Computed values

Calculations on Ge4Si3C3 [R3m] (at 1.5 GPa) with GFN1-xTB (tight binding) yield a density of states within about 0.2 eV of the Fermi level of 0.399 states/eV per atom.

Calculations on LuScO₃ [#156] with GGA-PBE yield a theoretical smallest direct gap of 4.051 eV.

Calculations on TaNb2P3 [Amm2] with r²SCAN yield a volume of 15.9 Å³/atom.

Calculations on DyYN2 [P4/mmm] with LDA yield a magnetic moment of 1.26 μB/atom.

With r²SCAN, we obtain for PdFe₅ [#187] a magnetic moment of 2.31 μB/atom.

Calculations on ordered Ta₀.₅Nb₀.₅VO₅ [#6] (+2% axial strain in the [010] direction) with revPBE yield a hole mass (harmonic mean over directions) of 2.397 m_e.

Calculations on β-InSe [P63/mmc] (+1.6% biaxial strain in the (0001) plane) with r2SCAN+D4 yield an energy relative to the unstrained cell of 3.877 meV/atom and a mean in-plane stress, positive in tension of 1.264 GPa.

With LDA, we obtain for cubic ZnS (+2% axial strain along [111] at fixed cross-section) a theoretical smallest direct gap of 1.988 eV. In experiments on unstrained ZnS (sphalerite, F-43m), the band gap is 3.54 eV (298 K).

Calculations on PbCdI₄ [#156] with PBE+D3(BJ) yield a lattice constant a of 4.368 Å, a lattice constant c of 13.96 Å, a density of 5.957 g/cm³, a mean distance to the nearest neighbour of 3.121 Å, a shortest distance from Pb to its first shell of neighbours of 3.215 Å and a longest distance from Pb to its first shell of neighbours of 3.216 Å.

Calculations on InPO₄ [#62] (-1.2% axial strain in the [010] direction) with LDA yield a volume of 12.1 Å³/atom. When unstrained InPO4 (Cmcm) is measured, the volume is 11.75 Å³/atom (diffraction).

Calculations on PbSi₇C₄Ge₄ [#156] (at 2.5 GPa) with GGA-PBEsol yield a volume of 15.1 Å³/atom.

With LDA, we obtain for ordered In₀.₅Al₀.₅GaS₃ [#8] a theoretical band gap of 1.44 eV.